Within PBEsol+D3(BJ), monoclinic benzene (C6H6) (biaxial ε_∥ = -3%, (001) plane) is found to have a calculated band gap of 4.3 eV.
C12H4F4Cl2O2 (P-1) (at 2 gigapascals) was studied in M06-SX, where its calculated band gap equals 2.4 eV.
NaPbCoH6 (F-43m) was studied in TASK, where its calculated band gap equals 2.0 eV.
TaRu3 (I4/mmm) was studied in DFT-HSE06, where its calculated band gap equals 0.0 eV.
Nb2Pd2GeSi (Pmc21) was studied in HSEsol, where its calculated band gap equals 0.0 eV.
Ag2Zn2AlGaSe6 (P1) (uniaxial strain ∥ [010]: -4.5%) was studied in HISS, where its calculated band gap equals 1.7 eV.
SnGe3Pb6 (R3m) was studied in AM05, where its calculated band gap equals 0.0 eV.
Within DFT (LDA), C14H12N2Se4 (P-1) is found to have a calculated band gap of 0.0 eV.
ScBi3Ru2O9 (C2/m) (at 20 GPa) was studied in DFT-HSE06, where its calculated band gap equals 0.0 eV.
Pt5Ni2 (I4/mmm) (+1% uniaxial strain along [110]) was studied in DFT-HSE06, where its calculated band gap equals 0.0 eV.
Within evGW0@r²SCAN, LiAgAlInS4 (I-4) (+1.5% shear strain between [001] and [100]) is found to have a calculated band gap of 3.4 eV.
Rb2TlCl5 (I4mm) was studied in TM, where its calculated band gap equals 2.2 eV.
Within PBEsol+DMFT, NiCuAl3 (Imm2) is found to have a calculated band gap of 0.0 eV.
SrRuTeO6 (P312) (biaxial ε_∥ = -2.25%, (0001) plane) was studied in DFT-HSE06, where its calculated band gap equals 1.8 eV.
Within EV93, C4H10N2O4 (P212121) (biaxial ε_∥ = -1.5%, (001) plane) is found to have a calculated band gap of 4.8 eV. Experiment gives unstrained C4H10N2O4 (P212121) an optical gap of 5.1 eV (single crystal, UV-vis absorbance and diffuse reflectance edge).
Within DFT-HSE06, Hf3Ta4TiSi4 (Amm2) (biaxial ε_∥ = -2%, (001) plane) is found to have a calculated band gap of 0.0 eV.
Within DFT-HSE06, BaVO2H (P4/mmm) (on the lattice of SrVO2H) is found to have a calculated band gap of 2.1 eV.
C16H20S2 (P-1) (at 1 gigapascals) was studied in r²SCAN+D3(BJ)-ATM, where its calculated band gap equals 2.6 eV.
Within DD-RSH-CAM, Ba3TiO5 (P-43m) is found to have a calculated band gap of 4.8 eV.
Within DFT-HSE06, LaNi2S4 (I41/a) (spins alternating (001) planes) (remark: doubtful) is found to have a calculated band gap of 0.8 eV.
Ag3InP2O8 (C2/m) (+3% biaxial (001) strain at constant perpendicular cell length) was studied in DFT-HSE06, where its calculated band gap equals 2.9 eV.
Within GW (G₀W₀@r²SCAN), BiS2 (C2/m) (-0.8% uniaxial strain along [001]) is found to have a calculated band gap of 1.6 eV. Measurements on BiS2 (monoclinic high-pressure phase, C2/m) find a band gap of 1.1 eV (powder, UV-Vis-NIR spectroscopy).
NiCu4 (P42/m) (at 12 gigapascals) was studied in DFT-HSE06, where its calculated band gap equals 0.0 eV. In experiments on Cu0.8Ni0.2 (alloy) at ambient pressure, the band gap is 0 eV (metallic, no gap).
Within DFT-r2SCAN, LiZn2ScO4 (Ama2) is found to have a calculated band gap of 3.1 eV.